With r2SCAN meta-GGA, we obtain for cubic Cs8Te3 (Pm-3m) a V/N of 67.8 Å3/atom. With DFT (PBE), we obtain for cubic Li7Ag5Sb4 (P-43m) a V/N of 18.7 Å3/atom. Calculations on primitive tetragonal LuRh4B4 with r2SCAN meta-GGA yield a V/N of 11.5 Å3/atom. In experiments on LuRh4B4 (Ccce), the volume is 11.36 Å³/atom (diffraction). Calculations on orthorhombic YCoSi3 (Cmcm) with r2SCAN meta-GGA yield a V/N of 15.6 Å3/atom. Calculations on monoclinic Co2AsO6 (C2/m) with r2SCAN meta-GGA yield a V/N of 10.6 Å3/atom. With r2SCAN meta-GGA, we obtain for hexagonal VF3 (P6/mmm) a V/N of 15.5 Å3/atom. In experiments on VF3 (R-3c), the volume is 12.95 Å³/atom (diffraction). With r2SCAN meta-GGA, we obtain for tetragonal MgSiAs2 (P-42c) a V/N of 23.4 Å3/atom. Calculations on hexagonal RbSrBi (P-62m) with r²SCAN+rVV10 yield a V/N of 42.7 Å3/atom.